Within DFT (r2SCAN), trigonal Ca2H3Cl (P-3m1) is found to have an elastic constant C44 of 32.03 GPa, a Poisson's ratio (Hill average) of 0.234, a longitudinal speed of sound in a polycrystal of 6.176 km/s, a transverse speed of sound in a polycrystal of 3.641 km/s and an elastic Debye temperature of 498.2 K. The point defect Cr_{Mn} in triclinic manganese tungsten oxide (P-1) (1 in 6) was studied in DFT (PBEsol), where its substitution energy equals -0.79 eV. The point defect Ge_{Ir}⁰ (10-fold site) in tetragonal Ir5Ge7 (I4mm) (36-atom cell) was studied in hybrid DFT (HSE06), where its density of states within about 0.4 eV of the Fermi level equals 0.147 states/eV per atom. Within DFT (r2SCAN), hexagonal Hf6Si2P (P-62m) is found to have a lattice constant a of 7.206 Å, a lattice constant c of 3.692 Å, a density of 11.59 g/cm³, a mean distance to the nearest neighbour of 2.718 Å and a shortest distance between two atoms of 2.602 Å. A (110) film of CaLaPdAu (about 10 Å thick, with Cu for the outermost Au) was studied in hybrid DFT (HSE06), where its computed band gap equals 0.00 eV. Within DFT (PBEsol), monoclinic Rh10SiGe5 (Pm) is found to have a volume of 13.7 Å³/atom. trigonal Co4Pd (P-3m1) was studied in DFT (PBEsol), where its elastic constant C13 equals 133.8 GPa, its elastic constant C33 equals 409.4 GPa, its elastic constant C44 equals 85.78 GPa, its largest spin moment on one atom equals 1.780 μB, its Poisson's ratio (Hill average) equals 0.302 and its longitudinal speed of sound in a polycrystal equals 6.100 km/s. In the lab, undoped NiO (R-3m) shows a band gap of 3.5 eV (4 K, optical reflectivity). Within hybrid DFT (HSE06), the point defect Rh_{Ni} in rhombohedral nickelous oxide (R-3m) (1 in 14) is found to have a computed widest gap near the Fermi level of 2.199 eV, a computed gap between filled and empty levels of 0.000 eV, a net spin moment of the cell of 1 μB and a largest spin moment on one atom of 1.651 μB. The point defect Ti_{Lu} (site 3 of 4) in rhombohedral Sr3Lu4O9 (R3) (1 in 8) was studied in DFT (r2SCAN), where its net spin moment of the cell equals 1 μB and its largest spin moment on one atom equals 0.725 μB. Within DFT (r2SCAN), hexagonal GdCuO2 (P63/mmc) is found to have a largest spin moment on one atom of 6.739 μB. The point defect O_{i}⁰ in trigonal CdZn7S7Se (P3m1) (48-atom cell) was studied in hybrid DFT (HSE06), where its computed widest gap near the Fermi level equals 1.769 eV and its computed gap between filled and empty levels equals 1.769 eV. At2BrCl5 (Cm) was studied in RS-DDH, where its computed band gap equals 2.40 eV. Within DFT (PBEsol), the point defect Pd_{Ru} in tetragonal YRuSi (P4/nmm) (1 in 8) is found to have a substitution energy of -0.46 eV. Within DFT (PBEsol), a (101) slab of tetragonal RhCu2Al3 (P4/mmm) (11.4 Å film) is found to have a density of states within about 0.2 eV of the Fermi level of 0.334 states/eV per atom. Within r2SCAN+D3(BJ), a sheet of monoclinic Hf2VSnS8 (P2/m) (1 layer) is found to have an electron affinity of 6.23 eV. The point defect V_{Pd}⁰ in trigonal Y3PtPd2In3 (P31m) (27-atom cell) was studied in DFT (PBEsol), where its density of states within about 0.4 eV of the Fermi level equals 0.663 states/eV per atom. Within DFT (LDA), the point defect Br_{Se} (site 1 of 2) in rhombohedral Hg2Zn3S3Se2 (R3m) (1 in 8) (remark: doubtful: it includes the strain energy of another functional's geometry) is found to have a substitution energy of 0.08 eV. The (100) surface of BaSn2Ge2 (I4/mmm) (4.9 Å film) was studied in mBEEF, where its density of states within about 0.2 eV of the Fermi level equals 0.494 states/eV per atom. A (100) slab of tetragonal MgSc2Au2 (P4/mbm) (11.5 Å film) was studied in BLYP (remark: doubtful: the cells may differ in a second way, such as a distortion that only some of them made, so their differences needn't come from the stated change), where its density of states within about 0.2 eV of the Fermi level equals 0.778 states/eV per atom. Within DFT (PBEsol), a (110) film of Sr4RhAg2 (about 13 Å thick (on the ordered crystal's own axes), with Ca for the outermost Sr) is found to have a mean distance to the nearest neighbour of 2.846 Å, a height between the outermost atoms of 11.55 Å and a distance from a replaced site to the nearest atom of the rest of the film of 2.620 Å. Within DFT (PBEsol), the point defect V_{H}⁰ in gunningite (H2ZnSO5) (36-atom cell) is found to have a net spin moment of the cell of 0.993 μB and a largest spin moment on one atom of 0.182 μB. A (001) slab of monoclinic NaRuPb2O6 (P21/c) (4.0 Å film) was studied in DFT (r2SCAN), where its surface energy equals 0.74 J/m2. Within MS1, the point defect V_{O}⁰ (6-fold site) in tetragonal Ca6NbO8 (I4/mmm) (30-atom cell) is found to have a density of states within about 0.4 eV of the Fermi level of 0.419 states/eV per atom. Within r2SCAN+D3(BJ), a sheet of InSbSe3 (Cmc21) (1 layer) is found to have an ionization potential of 5.35 eV. The point defect Zn_{Li} in monoclinic LiSb3O8 (P21/c) (1 in 4) was studied in r2SCAN+D3(BJ)-ATM, where its substitution energy equals 1.79 eV. The (001) surface of ErMnO3 (Pnma) (5.2 Å film) was studied in hybrid DFT (HSE06), where its electron affinity equals 3.57 eV. Measurements on GeO2 (amorphous) find an optical gap of 5.6 eV (absorption edge, fused glass). Within DD-PBE0, cristobalite-type germanium(IV) oxide (P41212) is found to have a computed widest gap near the Fermi level of 7.404 eV and a computed gap between filled and empty levels of 7.404 eV. The point defect I_{Se} (3-fold site) in monoclinic CuBSe2 (C2/m) (1 in 16) was studied in hybrid DFT (HSE06), where its density of states within about 0.4 eV of the Fermi level equals 0.169 states/eV per atom. The point defect Mg_{Mo} in γ-molybdenum monocarbide (P-6m2) (1 in 18) was studied in hybrid DFT (HSE06), where its substitution energy equals 4.13 eV. Within PET-OMAD-S (machine-learned potential), the point defect V_{Te}⁰ (site 3 of 6) in monoclinic SnGe7Te8 (Pm) (32-atom cell, from the pure elements) is found to have a formation energy of 1.80 eV. Within PBEsol+DMFT, a (110) slab of full-Heusler TiCo2Si (4.0 Å film) is found to have a largest lasting moment of a d shell in the paramagnet of 0.169 μB, a largest instantaneous moment of a d shell of 1.595 μB and a mass enhancement of the quasiparticles of 1.323. Within DFT (r2SCAN), rhombohedral TiMo2Si2C5 (R3m) is found to have a density of states within about 0.4 eV of the Fermi level of 0.367 states/eV per atom.